First-principles data

cubic Sr3NiO [Pm-3m] by r2SCAN+rVV10 → density of states within about 0.2 eV of the Fermi energy 0.523 states/eV per atom
trigonal Nb3WC2N2 [P3m1] by DFT (LDA) → density of states within about 0.2 eV of the Fermi energy 0.258 states/eV per atom
Co5Al3 [Cmmm] by DFT (LDA) → density of states within about 0.2 eV of the Fermi energy 1.152 states/eV per atom, spin polarisation near the Fermi level -51.08 %, largest local spin magnetic moment μ_spin 1.574 Bohr magnetons
cubic UV2 [Fd-3m], +3% uniaxial strain along [001] by r2SCAN+SOC → density of states within about 0.2 eV of the Fermi energy 1.820 states/eV per atom, E_strain 7.512 meV per atom, uniaxial stress σ (positive in tension) 4.814 GPa
NbPt2Se5Te [P3m1] by hybrid DFT (HSE06) → density of states within about 0.2 eV of the Fermi energy 0.273 states/eV per atom
hexagonal Zr2NiSbP [P63/mmc], +3.6% biaxial strain in the (0001) plane, other dimensions held by DFT (PBEsol) → density of states within about 0.2 eV of the Fermi energy 0.575 states/eV per atom, E_strain 42.87 meV per atom, half-trace of the in-plane stress tensor (compression negative) 9.901 GPa
NbRuIrCu [Pmmm], -1.2% biaxial strain in the (001) plane by WC → density of states within about 0.2 eV of the Fermi energy 0.919 states/eV per atom, Fermi velocity averaged over the Fermi surface 2.810 10⁵ m/s
trigonal HgSiSe [P3m1], at 3 GPa by WC → density of states within about 0.2 eV of the Fermi energy 0.303 states/eV per atom, Fermi velocity averaged over the Fermi surface 8.627 10⁵ m/s
monoclinic Ni2Co3Cu3Al2 [Pm] by DFT (PBEsol) → density of states within about 0.2 eV of the Fermi energy 1.164 states/eV per atom, spin polarisation near the Fermi level -61.34 %, largest local spin magnetic moment μ_spin 1.632 Bohr magnetons
trigonal Ba6IrO [P-31m] by DFT (PBEsol) → density of states within about 0.2 eV of the Fermi energy 0.930 states/eV per atom, G_H 5.35 GPa, Young's modulus (Voigt–Reuss–Hill average) 14.06 GPa, second-order elastic constant C11 20.93 GPa, second-order elastic constant C12 5.48 GPa, second-order elastic constant C13 5.12 GPa
trigonal Ti3TaZn2C2 [P3m1] by HISS+SOC → density of states within about 0.2 eV of the Fermi energy 0.377 states/eV per atom
orthorhombic Ru2Ni3Al3Si2 [Amm2], +2% biaxial strain in the (001) plane by HISS → density of states within about 0.2 eV of the Fermi energy 0.172 states/eV per atom, E_strain 12.36 meV per atom, half-trace of the in-plane stress tensor (compression negative) 8.053 GPa
tetragonal ordered VMn2Ge0.5Si0.5 [P4/mmm] by DFT (LDA) → density of states within about 0.2 eV of the Fermi energy 0.846 states/eV per atom
tetragonal Ni2CuGa [P4/mmm], on the lattice of Ni2CuSn by DFT (r2SCAN) → density of states within about 0.2 eV of the Fermi energy 0.398 states/eV per atom, G_H 48.12 GPa, Young's modulus (Voigt–Reuss–Hill average) 122.5 GPa, second-order elastic constant C11 136.2 GPa, second-order elastic constant C12 66.24 GPa, second-order elastic constant C13 71.00 GPa
SrCaNb2O6 [I-42m] by DFT (PBEsol) → density of states within about 0.2 eV of the Fermi energy 0.278 states/eV per atom
orthorhombic V2MoC2 [Cmc21] by DFT (LDA) → density of states within about 0.2 eV of the Fermi energy 0.570 states/eV per atom
Ti4C3O [Cmmm] by AM05 → density of states within about 0.2 eV of the Fermi energy 0.321 states/eV per atom
cubic Fr2AgBr6 [Fm-3m] by hybrid DFT (HSE06) → density of states within about 0.2 eV of the Fermi energy 0.347 states/eV per atom
orthorhombic Nb6MoPd [Cmmm] by DFT (r2SCAN) → density of states within about 0.2 eV of the Fermi energy 0.734 states/eV per atom
rhombohedral Sc2SbBi [R-3m] by DFT (LDA) → density of states within about 0.2 eV of the Fermi energy 0.203 states/eV per atom, Fermi velocity averaged over the Fermi surface 6.231 10⁵ m/s
orthorhombic SrNi3O4 [Cmmm] by DFT (PBEsol) → density of states within about 0.2 eV of the Fermi energy 0.676 states/eV per atom, spin polarisation near the Fermi level -57.44 %, G_H 31.75 GPa, Young's modulus (Voigt–Reuss–Hill average) 85.31 GPa, largest local spin magnetic moment μ_spin 0.710 Bohr magnetons, ν_H 0.344
TiW3CN3 [P3m1] by DFT (r2SCAN) → density of states within about 0.2 eV of the Fermi energy 0.416 states/eV per atom
monoclinic Au6InSn2 [C2/m] by BEEF-vdW → density of states within about 0.2 eV of the Fermi energy 0.349 states/eV per atom
tetragonal LaNiO2 [P4/mmm] by hybrid DFT (HSE06) → density of states within about 0.2 eV of the Fermi energy 0.061 states/eV per atom, spin polarisation near the Fermi level 71.94 %
TiMoCN [R3m], at 6 GPa by DFT (r2SCAN) → density of states within about 0.2 eV of the Fermi energy 0.358 states/eV per atom, Fermi velocity averaged over the Fermi surface 5.641 10⁵ m/s
rhombohedral W4Mo3 [R-3m] by hybrid DFT (HSE06) → density of states within about 0.2 eV of the Fermi energy 0.362 states/eV per atom
orthorhombic TiBi2Sb [Cmc21] by AM05 → density of states within about 0.2 eV of the Fermi energy 0.591 states/eV per atom
orthorhombic Ru3Ni [Pmm2], +0.75% biaxial strain in the (001) plane by rev-vdW-DF2 → density of states within about 0.2 eV of the Fermi energy 1.040 states/eV per atom, Fermi velocity averaged over the Fermi surface 3.520 10⁵ m/s, E_strain 2.461 meV per atom, half-trace of the in-plane stress tensor (compression negative) 4.139 GPa
tetragonal SrPdCuGe2 [I-4m2] by OFR2 → density of states within about 0.2 eV of the Fermi energy 0.474 states/eV per atom
tetragonal ZrNbSi2As2 [P4mm] by WC → density of states within about 0.2 eV of the Fermi energy 0.262 states/eV per atom
tetragonal ordered SnS0.25Se0.25Te0.5 [P4/mmm], on the lattice of Ge4SSeTe2 by vdW-DF-C09 → density of states within about 0.2 eV of the Fermi energy 0.110 states/eV per atom
manganese aluminum boride MAB phase [Cmmm], +2.4% biaxial strain in the (100) plane, other dimensions held by DFT (PBEsol) → density of states within about 0.2 eV of the Fermi energy 0.539 states/eV per atom, spin polarisation near the Fermi level 44.69 %, largest local spin magnetic moment μ_spin 0.491 Bohr magnetons, E_strain 14.28 meV per atom, half-trace of the in-plane stress tensor (compression negative) 10.31 GPa; vs experimental value: unstrained Mn2AlB2 (Cmmm): ordered moment = 0.71 μB (for Mn, 1.6 K, neutron powder diffraction)